monoclinic Mn₃Pb₂V₃ (space group Pm) by DFT-r2SCAN (remark: doubtful: it includes the strain energy of another functional's geometry) => heat of formation 0.19 eV per atom
rhombohedral Cl₄CuIn (space group R-3m) by MACE-MPA-0 (machine-learned potential) => heat of formation -0.76 eV per atom
La2ZnZr3O10 (space group I-4m2) by DFT-PBE => heat of formation -3.10 eV per atom
tetragonal Ba₂I₆NaTl (space group P4/mmm) by DFT-r2SCAN (remark: doubtful: it includes the strain energy of another functional's geometry) => heat of formation -1.56 eV per atom
TiWTe4 (space group P-6m2) by optB88-vdW (remark: doubtful: it includes the strain energy of another functional's geometry) => heat of formation -0.31 eV per atom
tetragonal F₅FeKRb₂ (space group P4/mbm) by PBE+U => heat of formation -2.76 eV per atom
orthorhombic ordered Zr₀.₂₅Hf₀.₇₅Si₂ (space group C222) by rSCAN (remark: doubtful: it includes the strain energy of another functional's geometry) => heat of formation -0.50 eV per atom
hexagonal P₄Si₃ (space group P6₃/m) by PET-OMat-S (machine-learned potential) => heat of formation 0.07 eV per atom
tetragonal FeNbO₆Pb₂ (space group P4/mmm) by WC (remark: doubtful: it includes the strain energy of another functional's geometry) => heat of formation -1.73 eV per atom
orthorhombic EuNb₂O₇Sr (space group Cmc2₁) by PBE+U => heat of formation -3.29 eV per atom
orthorhombic Si₄Ta₂TiZr (space group Pmm2) by DFT-PBEsol (remark: doubtful) => heat of formation -0.43 eV per atom
PdSn4 (space group Ccce) by DFT-PBE => heat of formation -0.23 eV per atom; vs experiment: formation enthalpy = -135 kJ/mol